crystal  symmetry  system  theory  remark  result  experiment
HZO  Pc, no. 7  -1% biaxial strain in the (001) plane  DSH+SOC  -  calculated min. direct gap 6.933 eV  -
indium monosulfide  Pnnm, no. 58  -1.5% biaxial strain in the (010) plane  DD-r2SCANH  doubtful: the result may owe much to the strain of another method's geometry  calculated min. direct gap 2.734 eV  unstrained InS (orthorhombic, Pnnm): smallest direct gap = 2.58 eV (single crystal, 10 K, optical absorption)
PbLa$_2$SnO$_6$  R3, no. 146  -  WC  -  calculated min. direct gap 2.750 eV  -
Ag$_4$TiSe$_4$  I-42m, no. 121  -  PBE0+SOC  -  calculated min. direct gap 3.026 eV  -
Be$_2$CdZnSe$_4$  R3m, no. 160  -  DD-r2SCANH  -  calculated min. direct gap 2.947 eV  -
BaMgAg$_2$V$_2$O$_8$  P-3, no. 147  -  HSE12s  -  calculated min. direct gap 5.094 eV; reciprocal of the direction-averaged inverse hole effective mass 2.159 m_0; VRH shear modulus G 37.07 GPa; aggregate Young's modulus Y (VRH) 97.68 GPa; elastic modulus C$_{11}$ 155.2 GPa; elastic modulus C$_{12}$ 78.81 GPa  -
HgZn$_5$S$_4$Te$_2$  Cm, no. 8  -  DD-r2SCANH+SOC  -  calculated min. direct gap 1.548 eV  -
HgCd$_4$STe$_4$  R3m, no. 160  -  r2SCANh  -  calculated min. direct gap 0.771 eV  -
Ga2S3  Imm2  +1% biaxial strain in the (001) plane  GW (G₀W₀@r2SCAN)  -  calculated min. direct gap 3.164 eV  unstrained Ga2S3 (α, monoclinic, Cc): optical gap = 3.44 eV
LiZrRhPb  F-43m, no. 216  -  DD-r2SCANH  -  calculated min. direct gap 2.161 eV  -
potassium yttrium tetrafluoride  P4/mmm, no. 123  -  CAM-B3LYP  -  calculated min. direct gap 12.32 eV  -
strontium aluminum niobate  I4/m, no. 87  -1.2% uniaxial strain along [110]  HSE06  -  calculated min. direct gap 4.577 eV  -
AsF$_4$  P1, no. 1  at 6 GPa  SOGGA  -  calculated min. direct gap 4.521 eV  -
lithium niobite (LiNbO$_2$)  -  -3% uniaxial strain along [11-20], other dimensions held  GW (G₀W₀@HSE06)  -  calculated min. direct gap 2.606 eV  -
Mg$_3$O$_2$Se  Immm, no. 71  -  HSE06  -  calculated min. direct gap 2.035 eV  -
ZrS3  P21/m  -  HSE06+D3(BJ)  -  calculated min. direct gap 2.030 eV  smallest direct gap = 2.57 eV (ZrSe3 type, single crystal, E perpendicular to b, optical absorption)